F3 Li1 Mg1 [Cmcm, No. 63] / PBE / formation energy from the elements: -3.2 eV/atom
Ga1 Ni2 P1 Ti2 [R3m, No. 160] / PET-OMat-S+D3(BJ) (machine-learned potential) / VRH shear modulus G: 82.48 GPa / VRH Young's modulus: 210.4 GPa / C11: 264.9 GPa / C12: 101.5 GPa / C13: 97.40 GPa / C33: 282.5 GPa
Al1 Ga2 N3 [R3, No. 146] / LDA / electron band mass: 0.22 m₀
O4 Sc1 Ta1 [C2/c, No. 15], constrained to the YTaO₄ lattice / PET-OMat-S (machine-learned potential) (remark: without LO-TO splitting) / highest Γ-point phonon frequency: 736 cm-1
Al1 C1 Nb1 W1 [P3̄m1, No. 164] / PBEsol / calculated band gap: 0.0 eV
As1 B1 O3 Sr3 [P6₃/mmc, No. 194], constrained to the Ba₃BAsO₃ lattice / PBE / harmonic mean of the directional hole effective masses: 0.765 m₀
Cs2 F7 Ni2 Rb1 [I4/mmm, No. 139] / PBE+U / calculated Eg sampled on the k-grid (possibly larger than the full-zone gap, set to 0 when less than 0.1 eV): 5.49 eV
C1 Li1 [Immm, No. 71] / PBE+D3(BJ) / volume per atom: 11 Å3/atom [lab value: volume = 11.99 Å³/atom (diffraction)]
La5 O9 Y1 [P3m1, No. 156] / MACE-MPA-0+D3(BJ) (machine-learned potential) / formation energy from the elements: -3.7 eV/atom
Al3 Ti1 [Cmmm, No. 65] / EAM (force field) / lowest q = 0 optical phonon frequency ν_opt (minus sign if imaginary): 78.73 cm-1
Ga1 Te1, 2D sheet / PBEsol / valence band maximum below the vacuum level: 5.0 eV
NiAs-type MnSe [P63/mmc] / r2SCAN / maximum site-projected spin moment: 4.327 μ_B